formula, symmetry, system, theory, remark, volume [A^3/atom], observed
TiBi2FeO6, "R3, #146", -, r²SCAN, -, 12.7, -
Ba6InAu, "I4/mmm, #139", -, HSE, -, 51.4, -
TiFeAs, "P-62m, #189", -, GGA-PBEsol, -, 13.1, -
In2B4N3As3, "Amm2, #38", -, r²SCAN+D3(BJ), -, 16.0, -
MgZn2S3, I-4m2, -, SevenNet-l3i5 (machine-learned potential), -, 21.2, -
AgScInAl, "Pmmm, #47", uniaxial strain ε = -0.75% along [010], MACE-MPA-0 (machine-learned potential), -, 19.6, -
CoNi6Sb, "P4/mmm, #123", (110)-plane biaxial strain: +1%, r²SCAN, -, 11.8, -
Pt5NiCu4, P4/mmm, -, PET-OMat-S (machine-learned potential), -, 13.7, -
CoPt4Ni3, "I4/mmm, #139", external pressure of 3 GPa, EAM (force field), -, 12.5, -
Ti3Ni2Cu, "P-3m1, #164", -, r²SCAN, -, 13.7, -
corundum-type V2O3, R-3c, +1% biaxial strain in the (11-20) plane, r²SCAN, -, 10.1, unstrained V2O3 (R-3c): volume = 9.91 Å³/atom (diffraction)
Zr3TaNb8, "R3m, #160", -, r²SCAN, -, 19.7, -
Ti7Fe4Co2, "C2/m, #12", external pressure of 6 GPa, PET-OMat-S (machine-learned potential), -, 13.1, -
TiMo, "C2/m, #12", -, r²SCAN, -, 15.9, -
TiRuBr6, P-31m, +1% biaxial strain in the (0001) plane, rev-vdW-DF2, -, 27.6, -
Co6AlGaSi4, "P6/mmm, #191", -, HISS, doubtful, 12.5, -